Simulation summary

| crystal | space group | case | functional | remark | result | measured |
|---|---|---|---|---|---|---|
| Hf1 Zr1 | P-6m2, hexagonal | - | r²SCAN | - | formation energy 0.01 eV per atom | - |
| Cs2Li2GeO4 | P-1 | - | r²SCAN | - | volume 16.7 Å³ per atom | volume 16.72 Å³/atom (diffraction) |
| Sb2 Sr1 Zn2 | I4/mmm, tetragonal | - | r²SCAN | - | volume 26.3 Å³ per atom | Sb2 Sr1 Zn2 (P-3m1): volume 27.06 Å³/atom (diffraction) |
| Co20Al3B6 | Fm-3m | - | r²SCAN | - | calculated band gap 0.00 eV | - |
| Ba2 I1 Ni2 | P-6m2, hexagonal | - | r²SCAN | - | bulk modulus 37 GPa | - |
| 4H-BaRhO3 | P63/mmc | - | r²SCAN | - | largest atomic moment 0.53 μB; magnetisation 0.17 T; size of the spin polarisation at Fermi level 98 %; lead of parallel spins over the best other order 16 meV per magnetic atom | - |
| Sb1 Se2 | Cmc21, orthorhombic | - | r2SCAN+rVV10 | - | volume 26.7 Å³ per atom | - |
| Ge3 La2 Zn6 | P-62m, hexagonal | - | r2SCAN, with independent particles | - | film's extinction coefficient k at 365 nm 3.43; film's refractive index n at 365 nm 2.60 | - |
| Ag2 Mn1 S4 Sn1 | I-4, tetragonal | - | r²SCAN | - | lowest optical vibration at Γ 31 cm⁻¹ | - |
| Li8 S6 Ti1 | P63cm, hexagonal | temperature: 300, mass of: Li, mass: 23.0 | Boltzmann equation in r2SCAN, with Li's mass set to 23 | - | mean lattice thermal conductivity at 300 K by the Boltzmann equation in r2SCAN, with one element's mass changed 2.34 W/(m K); lattice thermal conductivity in its best direction at 300 K by the Boltzmann equation in r2SCAN, with one element's mass changed 2.34 W/(m K); lattice thermal conductivity in its worst direction at 300 K by the Boltzmann equation in r2SCAN, with one element's mass changed 2.34 W/(m K); ratio of the best direction's lattice thermal conductivity to the worst's at 300 K by the Boltzmann equation in r2SCAN, with one element's mass changed 1.00; mean lattice thermal conductivity with one isotope of each element at 300 K by the Boltzmann equation in r2SCAN, with one element's mass changed 2.39 W/(m K); mean width of the phonons, as a share of their frequency, at 300 K by the Boltzmann equation in r2SCAN, with one element's mass changed 2.84 % | - |
| Ga1 Sc4 Zn3 | R-3m, rhombohedral | - | r²SCAN | - | density 5.00 g/cm³; energy above competing phases 0 meV/atom; cohesive energy 3.40 eV/atom; states at Fermi level 0.75 per eV per atom | - |
| Pt1 Te2 | P-3m1, trigonal | - | r2SCAN+D4, from the Fermi surface | - | mean plasma frequency 3.98 eV | plasma energy 3.43 eV (in the basal plane, at 10 K, from infrared reflectivity, on a single crystal) |
| Ge2 Ni1 Y3 | Pnma, orthorhombic | - | r2SCAN+rVV10 | - | bulk modulus 84 GPa | - |
| C5 Ca4 Rh3 | C2/m, monoclinic | - | r2SCAN, for the best-conducting or the mean polarisation | above a zero of ε1 at 1.46 eV that is too damped to count | energy of the lowest plasmon for the best-conducting or the mean polarisation 11.96 eV | - |
| La7GeP5 | C2/m | - | r2SCAN+rVV10 | the magnetic order is undecided | largest atomic moment 0.06 μB; magnetisation 0.03 T; size of the spin polarisation at Fermi level 1 % | - |
| S1 Sb4 Sc5 | I4/m, tetragonal | spin-orbit: if heavy | Ziman's formula (on r2SCAN's electron-phonon coupling, with PBEsol's spin-orbit correction) | - | rise of the phonon-limited resistivity with temperature at 300 K in r2SCAN, with any correction for spin-orbit coupling 0.359 % per K | - |